Formula	Space group	Functional	Result	measured
tetragonal LaCuOS	P4/nmm, tetragonal	HSE06	cell volume per atom 17.0 Å³/atom	volume = 17.00 Å³/atom (diffraction)
monoclinic Zn3Al2Se6	C2, monoclinic	r²SCAN	electron band mass 0.18 m₀	-